crystal; symmetry; system; method; remark; result; measured
IrNbHf2O8; Cmm2; -; PBEsol; -; min. optical phonon freq. at Γ (imag. as negative) 60.00 cm^-1; -
Ga2Hf2O7; C2/m; -; r2SCAN; -; average volume per atom 12.4 Å³/atom; -
AuPd2La; P4/mmm; -; r2SCAN; -; formation energy from the elements -0.75 eV atom⁻¹; -
ordered AlP0.25As0.75; R3m; +2% biaxial strain in the (0001) plane; r2SCAN; -; average volume per atom 22.9 Å³/atom; -
RuW; P4/nmm; -; r2SCAN; -; formation energy from the elements 0.15 eV atom⁻¹; -
ZrS3; P2_1/m; +0.75% uniaxial strain along [100]; LC-ωPBE; -; theoretical smallest direct gap 6.928 eV; unstrained ZrS3 (ZrSe3 type, P21/m): smallest direct gap = 2.57 eV (single crystal, E perpendicular to b, optical absorption)
AlNbHf2C4; Pmmm; on the lattice of Hf2ZrAlC4; HSE06; -; density of electronic states g(E) within roughly 0.2 eV on either side of the Fermi level 0.093 states/eV per atom; -
MgMn2Zn4O7; R3m; -; HSE06; not the ground state; maximum local spin moment 4.237 μ_B; -
ordered Mg0.25Cd0.75S; P-43m; -2.4% biaxial strain in the (001) plane; r2SCAN; -; average volume per atom 24.3 Å³/atom; -
B5As2P3; R3m; -; PBEsol; -; average volume per atom 12.3 Å³/atom; -
Zr2GaC; P63/mmc; -; N12; -; theoretical energy band gap 0.00 eV; -
Cu2Ge2STe3; R3m; -; MACE-MPA-0 (machine-learned potential); without LO-TO splitting; ω_max(Γ) 185 cm^-1; -
Hf2MgCaO6; Imm2; -; evGW0@r2SCAN; -; theoretical energy band gap 6.04 eV; -
AgSO4; P-1; -; PBEsol; -; min. optical phonon freq. at Γ (imag. as negative) 65.71 cm^-1; -
SnLaP2; P4/mmm; -; SCAN; doubtful; density of electronic states g(E) within roughly 0.4 eV on either side of the Fermi level 0.358 states/eV per atom; -
LaIrH6; R-3m; -2.4% biaxial strain in the (11-20) plane; r2SCAN+D3(BJ); -; "min. optical phonon freq. at Γ (imag. as negative) 82.69 cm^-1; ε_∞ (isotropic average) 6.414; long-wavelength index of refraction (isotropic average) 2.533"; -
HgLi2Br4; I-42m; at 0.5 GPa; r2SCAN+D4; without LO-TO splitting; ω_max(Γ) 338 cm^-1; -
SiSeH2; Cm; on the lattice of SiSH2; rVV10; -; min. optical phonon freq. at Γ (imag. as negative) 98.31 cm^-1; -
Al2Ag4TiHf; P-6m2; on the lattice of HfTiPd4Al2; BEEF-vdW; -; density of electronic states g(E) within roughly 0.2 eV on either side of the Fermi level 0.551 states/eV per atom; -
kotulskite (PdTe); -; +1.2% uniaxial strain along [1-100]; PBEsol+DMFT; -; theoretical energy band gap 0.00 eV; unstrained PdTe (P63/mmc): band gap = 0 eV (a metal, no gap)
VCu2NaSe4; P-42m; -; PET-MAD-S 1.6 (machine-learned potential); -; "elastic stiffness c44 1.26 GPa; ν (Hill average) 0.359"; -
AuMoZr2; P4/mmm; -; PET-OMAD-S (machine-learned potential); -; "arithmetic mean of the Voigt and Reuss shear moduli 41.20 GPa; E_Hill 112.6 GPa; elastic stiffness c11 195.0 GPa; elastic stiffness c12 124.0 GPa; elastic stiffness c13 116.2 GPa; elastic stiffness c33 165.2 GPa"; -
CuCo3Ca2; R-3m; on the lattice of Ca2Co3Au; HSE06; -; min. optical phonon freq. at Γ (imag. as negative) 92.15 cm^-1; -
HfCoNiSi3; R3m; -0.5% biaxial strain in the (0001) plane; TM; -; "density of electronic states g(E) within roughly 0.2 eV on either side of the Fermi level 0.341 states/eV per atom; energy relative to the unstrained structure 0.729 meV per atom; ⟨σ_∥⟩ (tension positive) -1.366 GPa"; -